DFT results

Mo6NiRh in Pm-3, +2% biaxial strain in the (110) plane by PET-OMAD-S (machine-learned potential) => average volume per atom 14.8 Å³/atom
CsRbAgSbCl6 in #216 by LDA => calculated VBM–CBM gap 1.11 eV
ScAlN2 in #166 by PBEsol => average volume per atom 9.8 Å³/atom
Ni4B3 in #62 by PBEsol => average volume per atom 8.2 Å³/atom; vs expt.: volume = 8.36 Å³/atom (diffraction)
AgCu2Sb in #156, -0.75% uniaxial strain along [11-20] by PBE => strain averaged over the two transverse directions 0.352 %
LiLaPbP2 in #47, +1.5% uniaxial strain along [100] by revTPSS => density of states within about 0.2 eV of the Fermi energy 0.287 states/eV per atom
Cd2HfZrO6 in #123 by SevenNet-l3i5 (machine-learned potential) (remark: without LO-TO splitting) => ω_max(Γ) 801 cm⁻¹
Cd2Zn6S7Se in #8, -0.75% biaxial strain in the (010) plane by PBEsol => longest S bond length in the first coordination shell 2.508 Å, out-of-plane strain ε⊥ for the (010) orientation 0.724 %
YCl3 in #176, at 1 GPa by r2SCAN (remark: doubtful) => direction-averaged hole mass mh (harmonic mean) 2.067 m0
PtNi4 in R-3m, +2% biaxial strain in the (0001) plane by rVV10 => net magnetization 0.60 μB per atom
BiTeCl, sheet, -1.6% uniaxial strain along a shortest lattice vector by PBEsol => mean distance to the closest neighbouring atom 2.939 Å, distance between the outermost atomic planes 3.397 Å, minimum first-shell distance around Te 3.002 Å, longest Te bond length in the first coordination shell 3.012 Å, transverse in-plane strain ε_trans 0.409 %
LiH2N in #138 by PBE+D3(BJ) => structural energy difference relative to the I-4 form 23.04 meV/atom